We ran DFT-r2SCAN on VBr3 (space group C2/m) (spins alternating (100) planes) and found that its maximum site-projected spin moment is 1.872 μ_B.

When EuCuSF (space group P4/nmm, No. 129) is calculated with DFT-HSE06, the maximum site-projected spin moment is 6.706 μ_B.

When Ag2Ni3TaO8 (space group R-3m, No. 166) is calculated with DFT-r2SCAN, the maximum site-projected spin moment is 1.320 μ_B.

We ran DFT-HSE06 on Na2Li2RhO4 (space group C2/m, No. 12) and found that its maximum site-projected spin moment is 0.641 μ_B.

When Rb3NiO2 (space group P42/mnm, No. 136) (spin-polarized, FM) is calculated with DFT-HSE06, the maximum site-projected spin moment is 0.945 μ_B.

We ran PBE+U on GdFe9Ga4B (space group I4/mcm) and found that its maximum site-projected spin moment is 7.020 μ_B.

When CsTlMnCl4Br2 (space group I-4m2, No. 119) is calculated with DD-r2SCANH, the maximum site-projected spin moment is 3.511 μ_B.

We ran LAK on ScVTa2O8 (space group P2, No. 3) (biaxial ε_∥ = +3%, (001) plane) and found that its maximum site-projected spin moment is 1.848 μ_B.

When Ta2WVSe8 (space group P3m1, No. 156) (in the Ta2WVS8 lattice) is calculated with DFT-HSE06, the maximum site-projected spin moment is 1.213 μ_B.

We ran HSE03 on ordered Rb0.5K0.5CuF3 (space group I422, No. 97) (external pressure of 4 GPa) and found that its maximum site-projected spin moment is 0.863 μ_B.

We ran DFT-HSE06 on BiVCl6 (space group R-3) and found that its maximum site-projected spin moment is 1.878 μ_B.

We ran TPSS on CdMnO3 (space group I4/mcm, No. 140) (remark: not the ground state) and found that its maximum site-projected spin moment is 2.640 μ_B.

When RbCr5S8 (space group C2/m, No. 12) (biaxial ε_∥ = +0.5%, (001) plane) is calculated with mTASK, the maximum site-projected spin moment is 3.417 μ_B.

We ran DFT-PBEsol on Li2MnZrSe4 (space group P2/m, No. 10) (AFM, alternating (010) planes) and found that its maximum site-projected spin moment is 3.960 μ_B and its E − E_FM (FM-initialized reference) is -33.91 meV per Mn atom.

When Ti2Cr2CN3 (space group Cmm2, No. 35) is calculated with DFT-HSE06, the maximum site-projected spin moment is 2.688 μ_B.

We ran DFT-PBEsol on Pu3Sn (space group P4mm, No. 99) (biaxial ε_∥ = +1.5%, (100) plane) (remark: doubtful: the result may have an error that comes from the set-up or the analysis) and found that its maximum site-projected spin moment is 5.058 μ_B.

Measurements on Sr2La2NiW2O12 (R-3) find an ordered moment of 1.84 μB (for Ni, 1.7 K, neutron powder diffraction). We ran DFT-HSE06 on Sr2La2NiW2O12 (space group R-3m, No. 166) and found that its maximum site-projected spin moment is 1.708 μ_B.

We ran DFT-HSE06 on H4FeNBr3 (space group P63) and found that its maximum site-projected spin moment is 3.634 μ_B.

When Sr2RuRhO6 (space group R-3, No. 148) is calculated with mBEEF, the maximum site-projected spin moment is 1.841 μ_B.

We ran rVV10 on YFe2CoC (space group P4/mmm, No. 123) (remark: doubtful: the result may owe much to the strain of another method's geometry) and found that its maximum site-projected spin moment is 1.101 μ_B.

We ran DFT-HSE06 on MgMn4S3Se2 (space group R3m, No. 160) (in the MgCd4S3Se2 lattice) and found that its maximum site-projected spin moment is 4.658 μ_B.

We ran HSEsol on CsUTiTe5 (space group Pmma) and found that its maximum site-projected spin moment is 2.196 μ_B.

We ran vdW-DF on C4H12Cl2CoN20 (space group P4nc) (at 8 GPa) and found that its maximum site-projected spin moment is 0.857 μ_B.

We ran PBEsol+SOC on GdTlSe2 (space group R-3m, No. 166) and found that its maximum site-projected spin moment is 6.726 μ_B and its maximum on-site orbital magnetic moment (absolute value) is 0.053 μ_B.